Computed values

Formula; Space group; Case; Theory; Remark; Highest optical phonon frequency at Γ [1/cm]; experiment
NaH2I; P21/m, #11; -; PET-MAD-S 1.6+D3(BJ) (machine-learned potential); "doubtful; without LO-TO splitting"; 4362; -
Zn4Pd6SnPb; C2/m, #12; -; PET-OMat-S (machine-learned potential); without LO-TO splitting; 174; -
CdTiCl6; R-3, #148; -; PET-OMat-S (machine-learned potential); without LO-TO splitting; 324; -
WTi5ZrN7; R3m, #160; -; SevenNet-l3i5 (machine-learned potential); without LO-TO splitting; 595; -
HfZr4In; P4/mmm, #123; -; PET-OMat-S (machine-learned potential); without LO-TO splitting; 166; -
SrPbPBr; Pmm2, #25; -; rVV10; without LO-TO splitting; 267; -
RbClF; I4/mmm, #139; -; SevenNet-l3i5 (machine-learned potential); without LO-TO splitting; 392; -
Sb3Se3O; P63/m; -; SevenNet-0 (machine-learned potential); without LO-TO splitting; 302; -
Sr4In4AsP3; Pm, #6; -; PET-OMAD-S (machine-learned potential); without LO-TO splitting; 309; -
BaGe4O9; P321, #150; +1.6% biaxial (11-20) strain at constant perpendicular cell length; DFT (r2SCAN); without LO-TO splitting; 892; -
NbWSe4; Cm, #8; -; GFN1-xTB (tight binding); without LO-TO splitting; 291; -
CaLuSeS; P4mm, #99; -; DFT (r2SCAN); without LO-TO splitting; 316; -
NaSc2AsO6; R3, #146; -; DFT (PBEsol); without LO-TO splitting; 701; -
L10 NiPd; -; -; DFT (r2SCAN); without LO-TO splitting; 249; -
NbCu3Al; Cmcm, #63; -; MACE-MPA-0 (machine-learned potential); without LO-TO splitting; 291; -
GdMoO4; I41/amd; -; MACE-MPA-0 (machine-learned potential); without LO-TO splitting; 798; -
LaCuGe; P-6m2, #187; -; PBEsol+SOC; without LO-TO splitting; 223; -
C6N6O3; P21/c, #14; -; HSE06+D3(BJ); without LO-TO splitting; 2392; -
PbSn2MgS4; P2/m, #10; -; PET-OMAD-S (machine-learned potential); without LO-TO splitting; 267; -
Pd4CoIr7; C2, #5; -; MACE-MPA-0 (machine-learned potential); without LO-TO splitting; 217; -
VMnFeGa; F-43m, #216; -; rVV10; without LO-TO splitting; 273; -
C6H3Cl2NO2; P21/m, #11; under 6 GPa; PET-OMat-S+D3(BJ) (machine-learned potential); without LO-TO splitting; 3219; -
PtZn7Ni; Fmm2, #42; -; DFT (PBEsol); without LO-TO splitting; 207; -
Pd2CuSn; P4/mmm, #123; at the lattice parameters of Pd2AgSn; MACE-MPA-0 (machine-learned potential); without LO-TO splitting; 154; -
Ge2SSe; R3m, #160; -; rVV10; without LO-TO splitting; 273; -
Ga4Al3InAs6P2; Cm, #8; -; PET-OMAD-S (machine-learned potential); without LO-TO splitting; 395; -
Ti3Pb; Cmcm, #63; -; PET-OMat-S (machine-learned potential); without LO-TO splitting; 252; -
orthopyroxene MgGeO3; -; (001) in-plane biaxial strain of -1.5%; DFT (r2SCAN); without LO-TO splitting; 930; unstrained MgGeO3 (Pbca): highest zone-centre phonon 903 cm⁻¹ (powder, micro-Raman spectroscopy)
Pb2CdHgSe4; P3m1; -; PET-MAD-S 1.6 (machine-learned potential); without LO-TO splitting; 178; -
RbMg4Bi3; P4/mmm; -; r2SCAN+D4; without LO-TO splitting; 263; -
InAl3AsSb3; Amm2, #38; -; MACE-MPA-0 (machine-learned potential); without LO-TO splitting; 307; -
AuPd4; R-3m, #166; -; EAM (force field); without LO-TO splitting; 202; -